DFT results

## Zn5Se3Te2 (Imm2, no. 44), +1% uniaxial strain along [001]
SevenNet-0 (machine-learned potential) results
E_strained − E_unstrained: 0.246 meV/atom
uniaxial tensile stress (negative in compression): 0.309 GPa

## umangite (Cu3Se2), +4.5% shear strain between [001] and [110]
DFT (PBEsol) results
D(E) averaged from about 0.2 eV below to about 0.2 eV above EF: 0.781 states/eV per atom
E_strained − E_unstrained: 2.264 meV/atom

## InGaP2 (Pmn21), +2% uniaxial strain along [100], other dimensions held
DFT (PBEsol) results
effective mass of electrons: 0.07 m₀
observed: InGaP2 (alloy, F-43m): electron mass = 0.092 m_e (film, optically detected cyclotron resonance)

## Ge2SiC (P-4m2, no. 115)
r2SCAN meta-GGA results
volume: 16.4 Å^3/atom

## Fe2CoPt2 (I4mm, no. 107)
DFT-LDA results
net spin moment: 1.57 Bohr magnetons per atom

## TaNb2VO10 (P-4, no. 81), -2.4% biaxial strain in the (001) plane
MACE-MPA-0 (machine-learned potential) results
remark: doubtful
E_strained − E_unstrained: 6.071 meV/atom
average in-plane stress (tensile positive): -2.346 GPa

## MgZn2Te3 (Cm, no. 8), +1% uniaxial strain along [100]
DFT (PBEsol) results
lowest optical phonon frequency at Γ (imaginary shown as negative): 37.05 1/cm

## Cs2MgH2F2 (I4/mmm, no. 139), +3% uniaxial strain along [001]
DFT (PBE) results
calculated minimum direct band gap: 3.762 eV

## Bi2SeTe2, two-dimensional crystal, -2% uniaxial strain in its plane, at right angles to a shortest lattice vector
DFT (PBEsol) results
remark: doubtful
E_vac − E_VBM: 5.88 eV

## AlBN2 (P-6m2), at 1.5 GPa
PBE+D3(BJ) results
remark: doubtful
cell length c: 6.527 Å

## PbSi5N8 (R-3m, no. 166)
r2SCAN meta-GGA results
lowest optical phonon frequency at Γ (imaginary shown as negative): 127.5 1/cm
average ε∞: 5.756

## face-centered cubic Hf
PW91 results
D(E) averaged from about 0.2 eV below to about 0.2 eV above EF: 1.304 states/eV per atom
⟨vF⟩: 4.870 10⁵ m/s

## Hf2ZrWC4 (C2/m), -1.5% biaxial strain in the (100) plane
r2SCAN meta-GGA results
D(E) averaged from about 0.2 eV below to about 0.2 eV above EF: 0.274 states/eV per atom
E_strained − E_unstrained: 10.14 meV/atom
average in-plane stress (tensile positive): -9.245 GPa

## stannite-type Cu2HgSnSe4
DFT (PBE) results
density: 6.173 g/cm³
average nearest-neighbor distance ⟨dNN⟩: 2.502 Å
cell parameter a: 5.941 Å
cell length c: 11.62 Å
average distance from the Se site to its 4 nearest neighbors: 2.560 Å
observed: density = 6.45 g/cm³ (tetragonal, experimental density), a = 5.825 Å (tetragonal)

## WC-type NbN (P-6m2, no. 187)
DFT (PBEsol) results
D(E) averaged from about 0.2 eV below to about 0.2 eV above EF: 0.118 states/eV per atom
VRH shear modulus G: 227.7 GPa
Hill-averaged Young's modulus: 557.9 GPa
elastic modulus C11: 603.0 GPa
elastic modulus C12: 221.6 GPa
elastic modulus C13: 148.4 GPa
observed: NbN (hexagonal epsilon, P63/mmc): shear modulus = 201 GPa (ceramic, 300 K, ultrasonic measurements); NbN (ε, hexagonal, P63/mmc): Young's modulus = 480 GPa

## Ga2SbBr (R-3m, no. 166), on the lattice of Ga2SbCl
DFT (PBEsol) results
average nearest-neighbor distance ⟨dNN⟩: 2.826 Å
average distance from the Br site to its 6 nearest neighbors: 3.003 Å

## TiTaNbCo9 (Amm2, no. 38), +1% uniaxial strain along [100]
SevenNet-0 (machine-learned potential) results
E_strained − E_unstrained: 0.353 meV/atom
uniaxial tensile stress (negative in compression): 0.946 GPa

## MnRh (Pm-3m, no. 221), +2% biaxial strain in the (001) plane, other dimensions held
DFT (PBE) results
net spin moment: 2.04 Bohr magnetons per atom

## BiGaSe2Te (R3m)
r2SCAN+D3(BJ) results
directional harmonic mean hole mass ⟨1/mh*⟩⁻¹: 0.424 m₀

## half-Heusler LiInSn (F-43m, no. 216)
PBE+D3(BJ) results
ΔHf: -0.23 eV atom⁻¹

## LiFeF4 (Cmmm, no. 65)
DFT (PBE) results
remark: not the ground state
VRH shear modulus G: 29.61 GPa
Hill-averaged Young's modulus: 74.85 GPa
maximum site-projected spin moment: 4.165 μB
Poisson's ratio (Voigt–Reuss–Hill average): 0.264
longitudinal sound speed in the polycrystalline material: 5.242 km/s
S-wave velocity of the polycrystalline material: 2.968 km/s

## Zn5S3SeTe (R3m, no. 160)
DFT (PBE) results
volume: 22.6 Å^3/atom

## HfW2CN2 (P3m1, no. 156), at 12 GPa
r2SCAN meta-GGA results
cell parameter a: 3.031 Å
cell length c: 7.863 Å
density: 15.56 g/cm³
average nearest-neighbor distance ⟨dNN⟩: 2.150 Å
smallest first-neighbour distance of hafnium: 2.191 Å
change in cell volume: -3.365 %

## Sr3Ti4Cr2O15 (C2, no. 5)
r2SCAN meta-GGA results
net spin moment: 0.17 Bohr magnetons per atom